DFT results

At the r²SCAN+SOC level, monoclinic K2TeBr6 in P21/c shows a r2SCAN E_g w/ SOC of 2.18 eV. In the lab, it shows an optical gap of 2.17 eV (optical).